How well do first-principles methods describe CsN2H5S2O6 (P212121)?

### Volume
| source | value | notes |
|---|---|---|
| r2SCAN+rVV10 | 12.11 Å³/atom | calculated |
| lab | 12.69 Å³/atom | 295 K, diffraction |